First-principles data

PET-OMAD-S (machine-learned potential) gives MoPN3 (Amm2) (remark: without LO-TO splitting) a maximum zone-center phonon frequency (no LO-TO splitting) of 1035 cm-1. PBEsol gives TiNiSi-type MnNiSi a calculated band-gap energy of 0.00 eV. PBEsol gives CoNiSi (F-43m) a cell volume per atom of 12.3 Å³ per atom. LDA predicts that TaW2MoS8 (P-6m2) ((0001) in-plane biaxial strain of +0.5%) has an electronic DOS in a window of about ±0.4 eV centered on the Fermi energy of 0.176 states/eV per atom. SevenNet-0 (machine-learned potential) predicts that MoCoCu2 (Amm2) (+2% [100] uniaxial strain) has an energy relative to the unstrained structure of 2.943 meV/atom and a tension-positive uniaxial stress of 3.679 GPa. LDA (VWN) predicts that TaRu3 (Pm-3m) (+1% uniaxial strain along [110]) has an electronic DOS in a window of about ±0.2 eV centered on the Fermi energy of 1.137 states/eV per atom and a Fermi velocity averaged over the Fermi surface of 4.742 10⁵ m/s. PBE gives Ti8Al2C3N3 (P-3m1) (using the Hf8Al2C3N3 cell parameters) (remark: doubtful: the average over energy may be far from the value at the Fermi level itself, and can even change the other way) an electronic DOS in a window of about ±0.4 eV centered on the Fermi energy of 0.493 states/eV per atom. PBEsol gives ordered SnSe0.5Te0.5 (R-3m) a crystallographic density Dx of 6.441 g/cc, a mean nearest-neighbor separation of 3.025 Å, a cell parameter a of 4.332 Å, a cell length c of 21.13 Å and a mean distance between the tin site and the 6 closest atoms of 3.060 Å. MACE-MPA-0 (machine-learned potential) gives Mg3Zn5S7Se (P3m1) a ΔHf of -1.02 eV atom⁻¹. revTPSS gives InGaNAs (P3m1) (+1.2% [1-100] uniaxial strain) (remark: doubtful: it includes the strain energy of another functional's geometry) an energy relative to the unstrained structure of 0.724 meV/atom. PBE predicts that YIn2GaO6 (R3) (uniaxial [1-100] strain of +2%, laterally clamped) has a CBM effective mass of 0.24 m0. PET-OMat-S (machine-learned potential) predicts that TiSiCSn (Pmm2) has a lowest optical-branch frequency at the BZ center (negative for an imaginary mode) of 30.64 cm-1. PBE gives dhcp Al (initial symmetry P63/mmc) an incompressibility of 77 GPa. Measurements on Al (Fm-3m) find a bulk modulus of 75.9 GPa (single crystal, from literature single-crystal elastic constants). HSE06 predicts that a 2D slab of WSeTe (remark: doubtful) has an ionization potential of 4.94 eV. PBE0 predicts that ordered Ga0.25In0.75P (Cm) has a calculated smallest direct gap of 2.152 eV. Measurements on Ga0.25In0.75P (P63mc) find a band gap of 1.6 eV (nanostructure, 10 K, photoluminescence assigned to band-to-band emission). PBE predicts that Mn (Im-3m) has an electronic DOS in a window of about ±0.2 eV centered on the Fermi energy of 2.038 states/eV per atom, a Fermi velocity averaged over the Fermi surface of 2.648 10⁵ m/s, a spin polarization near the Fermi level of 50.91 % and a largest atomic spin magnetic moment of 0.792 μ_B. As measured, Mn (α, I-43m) has an ordered moment of 0.5 μB (for Mn, neutron diffraction). PBEsol gives AgSbSSe (P21/m) a mean distance between the antimony site and the 6 closest atoms of 2.817 Å. r²SCAN predicts that orthorhombic NiGe (Pnma) (-1.5% [100] uniaxial strain) has an electronic DOS in a window of about ±0.2 eV centered on the Fermi energy of 0.306 states/eV per atom. vdW-DF-cx gives TlAlSb2 (P-4m2) a G_VRH of 19.73 GPa, a Hill Young's modulus EH of 51.17 GPa, a single-crystal elastic constant C11 of 72.57 GPa, a single-crystal elastic constant C12 of 21.91 GPa, a single-crystal elastic constant C13 of 32.70 GPa and a single-crystal elastic constant C33 of 58.33 GPa. PBEsol gives ordered Ta0.25Nb0.75N (Pmm2) a cell volume per atom of 10.6 Å³ per atom. LDA predicts that HfTi2O6 (P-3m1) (remark: doubtful: it includes the strain energy of another functional's geometry) has a ΔHf of -3.55 eV atom⁻¹. LDA predicts that ScCo3C (Pm-3m) has a calculated band-gap energy of 0.00 eV. PBE gives ordered In0.4Al0.6As (C2) ((001) in-plane biaxial strain of +2%) a cell parameter a of 13.43 Å, a unit-cell parameter b of 6.023 Å, a cell length c of 9.395 Å, a crystallographic density Dx of 4.328 g/cc, a mean nearest-neighbor separation of 2.532 Å and a shortest Al nearest-neighbour distance of 2.492 Å. PET-OMat-S (machine-learned potential) gives Ta3Si5 (Pmmm) (remark: without LO-TO splitting) a maximum zone-center phonon frequency (no LO-TO splitting) of 403 cm-1.